At the r2SCAN meta-GGA level, Cu2 Pb1 Te3 (space group Imm2) (remark: without LO-TO splitting) shows a highest Γ-point phonon frequency of 171 1/cm.
Measurements on Ba1 O3 Zr1 (cubic perovskite, Pm-3m) find a highest zone-centre phonon of 516 cm⁻¹ (single crystal, infrared reflectivity with Kramers-Kronig analysis). According to DFT (PBEsol), Ba1 O3 Zr1 (space group Cmmm) (remark: without LO-TO splitting) has a highest Γ-point phonon frequency of 675 1/cm.
According to DFT (PBEsol), O8 Ta2 W1 (space group Cm) (+1.5% equibiaxial strain in (001)) (remark: without LO-TO splitting) has a highest Γ-point phonon frequency of 919 1/cm.
According to r2SCAN meta-GGA, CsRbSr2Bi2 (space group P4mm) (remark: without LO-TO splitting) has a highest Γ-point phonon frequency of 129 1/cm.
According to DFT (PBEsol), Ag2 Cu1 In1 (space group I4/mmm) (constrained to the Pd<sub>2</sub>CuIn lattice) (remark: without LO-TO splitting) has a highest Γ-point phonon frequency of 220 1/cm.
At the DFT-LDA level, MgBi2ZrO6 (space group R-3) (remark: without LO-TO splitting) shows a highest Γ-point phonon frequency of 697 1/cm.
At the DFT (PBEsol) level, NbMoAl10 (space group P312) (remark: without LO-TO splitting) shows a highest Γ-point phonon frequency of 394 1/cm.
In the lab, unstrained Hf1 S3 (P21/m) shows a highest zone-centre phonon of 524 cm⁻¹ (298 K, Ag mode, Raman). According to DFT-LDA, Hf1 S3 (space group P2<sub>1</sub>/m) ([100] axis strained uniaxially by +3%) (remark: without LO-TO splitting) has a highest Γ-point phonon frequency of 506 1/cm.